Calculated properties

orthorhombic Cs₅AsSe₄Cl₂ (Amm2, No. 38) by HSE → calculated band gap 2.46 eV
Sr3MgIn2 (P4/mmm) by r²SCAN → calculated band gap 0.00 eV
cubic Rb₂CaVF₆ (Fm-3m, No. 225) by HSE → calculated band gap 3.50 eV
monoclinic ordered Cs₁.₅K₀.₅AuBi (Pm, No. 6) by HSE → calculated band gap 1.34 eV
cubic Ag₃VO₄ (P-43n, No. 218) by r²SCAN → calculated band gap 1.06 eV
monoclinic Ag₃FeBr₆ (P2₁, No. 4) by r2SCAN+U+rVV10 → calculated band gap 0.81 eV
tetragonal Eu₂SiO₃Cl₂ (I4/m, No. 87) by r²SCAN → calculated band gap 0.98 eV
CsTaN2 (I-42d) by HSE → calculated band gap 3.20 eV; vs measured: CsTaN2 (Fd-3m): band gap = 2.2 eV (powder, diffuse reflectance)
tetragonal Na₂CaHfH₈ (I-4, No. 82) by HSE → calculated band gap 3.51 eV
monoclinic BiSbBr₆ (C2, No. 5) by HSE → calculated band gap 2.97 eV
gamma-NaAsSe2 (Pc) by HSE → calculated band gap 1.80 eV; vs measured: optical gap = 1.87 eV (roughly, from a Tauc plot that assumes a direct gap, at room temperature, by diffuse reflectance, on a powder)
orthorhombic Sc₁₂Co₅Bi (Immm, No. 71) by r²SCAN → calculated band gap 0.00 eV